Crystal; Symmetry; Method; Optical dielectric constant calculated with r2SCAN; measured
rhombohedral SnP2S6; R3; r2SCAN; 6.22; electronic permittivity = 4.551 (single crystal, along c, constant term A)
monoclinic Li3BeO5P; P2_1; r2SCAN; 2.58; -
tetragonal Hg6Cs2S7; P4_2nm; r2SCAN; 6.61; -
Ca3PbHfO6; R-3c; r2SCAN; 4.51; -
rhombohedral SnZnP2; R3m; r2SCAN; 12.68; SnZnP2 (disordered zincblende, F-43m): electronic permittivity = 8.3 (300 K)
Y3Mg2N4Cl; R-3m; r2SCAN; 6.51; -
LiLuSi2O6; C2/c; r2SCAN; 2.85; -
monoclinic NbMg2N3; C2/m; r2SCAN; 8.35; -